Computed values

crystal  space group  case  functional  remark  result  experimental value
2H-SnS2  P-3m1  -3.6% biaxial strain in the (0001) plane  revPBE+D3(BJ)  -  calculated band gap 1.18 eV  unstrained SnS2 (P-3m1): band gap = 2.2 eV (298 K, direct)
ordered W0.75Mo0.25SeTe  No. 8  (100)-plane biaxial strain: +0.8%  HSE06@PBE  -  calculated smallest direct gap 1.316 eV  -
cubic GaN  -  -  PBEsol  -  bulk modulus 188 GPa  GaN (hexagonal, P63mc): bulk modulus = 188 GPa
Hf3Si3N8  No. 174  -  MACE-MPA-0 (machine-learned potential)  -  bulk modulus 140 GPa  -
MgLi  Pm-3m  on the lattice of MgAu  PBEsol  -  density of states within about 0.2 eV of the Fermi level 0.386 states/eV per atom; mean Fermi velocity 9.074 10⁵ m/s  -
ordered PbHf0.5Ti0.5O3  No. 99  uniaxial strain ∥ [001]: +0.5%  PBEsol  -  mean transverse strain -0.125 %  -
Cs2PtI3F3  No. 42  -  PET-MAD-S 1.6 (machine-learned potential)  -  energy of formation -1.67 eV per atom  -
GeHf2O6  C222  +1% biaxial strain in the (100) plane  PBE  -  energy relative to the unstrained cell 1.039 meV/atom; mean in-plane stress, positive in tension 0.818 GPa  -
ordered HgS0.75Se0.25  No. 156  -  revPBE+D3  -  energy of formation -0.14 eV per atom  -
Ba3SnHf2O9  No. 123  -  MACE-MPA-0 (machine-learned potential)  without LO-TO splitting  top optical phonon 706 cm⁻¹  -
VPt3  Pm-3m  -0.5% biaxial strain in the (111) plane  r2SCAN  doubtful  mean Fermi velocity 3.122 10⁵ m/s  -
HfZrGeTiO8  I-4  -  PBE  -  energy of formation -2.93 eV per atom  -
Zr2CS MAX phase  -  (11-20)-plane biaxial strain: +2.4%  PET-OMAD-S (machine-learned potential)  -  volume 15.5 Å³ per atom  unstrained Zr2CS (P63/mmc): volume = 15.12 Å³/atom (diffraction)
Ge4S7Se  P3m1  +2% biaxial strain in the (0001) plane  r2SCAN+D3(BJ)  -  calculated band gap 0.25 eV  -
wurtzite MgTe  -  -  PET-OMat-S (machine-learned potential)  -  bulk modulus 33 GPa  -
CuRu2P2I2  No. 216  uniaxial strain ∥ [111]: +0.5%  PBE  doubtful  uniaxial stress, positive in tension 0.413 GPa  -
ordered ZnS0.5Se0.25Te0.25  No. 156  P3m1-type order, 10% pairs of dissimilar atoms  PBE  -  volume 23.3 Å³ per atom  -
KLiTa2O6  R3  +2.4% biaxial strain in the (0001) plane, other dimensions held  rev-vdW-DF2  -  hole mass (harmonic mean over directions) 1.617 m_e  -
TiSiN2O  No. 9  -  SevenNet-0+D3(BJ) (machine-learned potential)  -  energy of formation -1.77 eV per atom  -
ordered MgS0.5Te0.5  No. 156  (11-20)-plane biaxial strain: +2%  PBEsol  -  energy relative to the unstrained cell 4.104 meV/atom; mean in-plane stress, positive in tension 1.308 GPa  -
Ti3Mo3Al2C4  No. 156  -  MACE-MPA-0 (machine-learned potential)  -  elastic constant C44 124.9 GPa; Poisson's ratio (Hill average) 0.251; longitudinal speed of sound in a polycrystal 7.780 km/s; transverse speed of sound in a polycrystal 4.485 km/s; elastic Debye temperature 641.7 K  -
SnSiO4  C2  -  GW (G₀W₀@PBE)  -  calculated smallest direct gap 4.851 eV  -
PbGe  No. 216  (110)-plane biaxial strain: +0.75%  WC  -  density of states within about 0.2 eV of the Fermi level 0.209 states/eV per atom; mean Fermi velocity 8.008 10⁵ m/s  -
ordered Sn0.5Ge0.5S2  -  two-dimensional structure, fixed SnGeSe4 cell  LDA  -  electron affinity 6.34 eV  -